## hexagonal ordered Ba0.5Sr0.5ZrS3 (P-6m2, no. 187)
DFT-LDA results
remark: doubtful: it includes the strain energy of another functional's geometry
E_form: -1.9 eV/atom

## m-lithium zirconate, biaxially strained by +3% in the (001) plane, cell otherwise fixed
MACE-MPA-0+D3(BJ) (machine-learned potential) results
total energy per atom referenced to zero strain: 14.10 meV/atom
mean in-plane normal stress in the tension-positive convention: 6.982 GPa

## Nb (Im-3m), at 6 GPa
DFT (PBEsol) results
lattice parameter a: 3.233 angstrom
crystal density: 9.133 g/cm3
average nearest-neighbour interatomic distance: 2.800 angstrom
shortest Nb–X distance (X in the first shell): 2.800 angstrom
largest Nb–ligand distance in the first coordination shell: 2.800 angstrom
dilatation ΔV/V: -3.061 %
measured: Nb (Im-3m) at ambient pressure: density = 8.55 g/cm³ (298 K); Nb (body-centred cubic, Im-3m) at ambient pressure: a = 3.3 Å (300 K, X-ray diffraction)

## rhombohedral HfZr2Nb2O10 (R-3m, no. 166), (0001)-plane biaxial strain: +1%
DFT (PBE) results
total energy per atom referenced to zero strain: 1.527 meV/atom
mean in-plane normal stress in the tension-positive convention: 2.291 GPa

## TiSSe (P3m1), on the lattice of HfSSe
rev-vdW-DF2 results
G_H: 16.43 GPa
Hill-averaged Young's modulus: 36.40 GPa
single-crystal elastic constant C11: 78.43 GPa
single-crystal elastic constant C12: 10.30 GPa
single-crystal elastic constant C13: -0.54 GPa

## zinc-blende hafnium carbide
DFT (PBEsol) results
atomic volume: 16 Å³/atom

## trigonal ordered GaTe0.5Se0.5 (P3m1, no. 156), uniaxial ε_[11-20] = +1.6%, ε_⊥ = 0
HSE06@PBE results
computed band gap: 0.3 eV
measured: GaTe0.5Se0.5 (alloy, monoclinic, C2/m): band gap = 1.8 eV (nanostructure, photoluminescence)

## cubic Ag2CoAl (Fm-3m, no. 225)
MACE-MPA-0 (machine-learned potential) results
E_form: 0.2 eV/atom

## monoclinic TiTa4VC4 (C2/m, no. 12), (001)-plane biaxial strain: -1%
DFT (PBEsol) results
largest Ti–ligand distance in the first coordination shell: 2.162 angstrom
lattice strain perpendicular to the (001) planes: 0.619 %

## trigonal SiSSe (P3m1, no. 156)
PBE+D3(BJ) results
atomic volume: 19 Å³/atom

## isoferroplatinum (Pt3Fe)
PW91 results
lowest Γ-point phonon frequency excluding acoustic modes (imaginary reported as negative): 96.27 cm-1

## Pt2Si (Fm-3m)
DFT (PBE) results
crystal density: 14.69 g/cm3
average nearest-neighbour interatomic distance: 2.485 angstrom
lattice parameter a: 5.740 angstrom
Pt-site bond length averaged over the 4 nearest neighbours: 2.485 angstrom
measured: Pt2Si (α, ZrH2 type, I4/mmm): density = 15.196 g/cm³ (at 34 at.% Si, X-ray density)